DFT results

With DFT (PBE), we obtain for BiSb$_{3}$Se$_{3}$Te$_{3}$ [Cm] a cell volume per atom of 32.6 Å³ per atom.
With rev-vdW-DF2, we obtain for an atomically thin sheet of GeSb$_{2}$Se$_{2}$Te$_{2}$ [R3m] (1 layer) an energy of cleavage of 0.42 J m-2.
With DFT (PBE), we obtain for Pb substituting for Na in NaLiPt4 [F-43m] (1 in 4) a N(E) within ~0.4 eV of E$_{F}$ of 0.382 states/eV per atom.
With DFT (PBE), we obtain for C substituting for N (next to 2 Hf, 2 Ti and 2 Zr) in HfZr2TiN4 [Cmmm] (25% C) a unit cell dimension a of 6.414 Å, a unit cell dimension b of 9.095 Å, a c-axis lattice parameter of 3.206 Å, a mean dopant–neighbour distance over the 6 closest atoms of 2.250 Å and a volume change per atom of 1.605 %.
With r²SCAN+D3(BJ), we obtain for an atomically thin sheet of WMoS$_{3}$Se [Cm] (2 layers) an average nearest-neighbour interatomic distance of 2.421 Å, a vertical distance between the top and bottom atoms of 9.591 Å and an average layer-to-layer distance of 6.325 Å.
With HSE06@PBE, we obtain for a (010)-oriented surface of Al$_{3}$PAsSb [Cm] (6.1 Å film) an electron affinity (EA) of 4.90 eV.
With LAK, we obtain for Ir$_{2}$RhAl$_{3}$ [P$\bar{3}$m1] a formation energy referenced to the Pm$\bar{3}$m phases of IrAl and RhAl of -2.038 meV per atom.
With LAK, we obtain for P substituting for N in TaN [P63/mmc] (1 in 18) a N(E) within ~0.4 eV of E$_{F}$ of 0.139 states/eV per atom.
Calculations on a (001)-oriented surface of Ta$_{2}$WSi$_{6}$ [C222] (13.1 Å film) with r2SCAN meta-GGA yield a N(E) within ~0.2 eV of E$_{F}$ of 0.546 states/eV per atom.
With DFT (PBE), we obtain for Te$_{Cl}$ in antiperovskite Li$_{3}$OCl (1 in 8) (remark: doubtful: it includes the strain energy of another functional's geometry) a substitution energy of 3.66 eV.
Calculations on Fe2CoNi [Pmmm] with DFT (PBEsol) yield a N(E) within ~0.2 eV of E$_{F}$ of 0.997 states/eV per atom, a ⟨v$_{F}$⟩ of 3.042 10⁵ m/s, a spin polarisation in the vicinity of the Fermi level of -64.92 % and a maximum atom-resolved spin moment of 2.599 μB.
Calculations on rock-salt TiC [Fm-3m] with DFT (PBEsol) yield a unit cell dimension a of 4.293 Å, a density of 5.028 g cm⁻³, an average nearest-neighbour interatomic distance of 2.146 Å and a shortest nearest-neighbor distance of 2.146 Å. When TiC (Fm-3m) is measured, a = 4.324 Å (X-ray diffraction) and the density is 4.9 g/cm³ (cubic).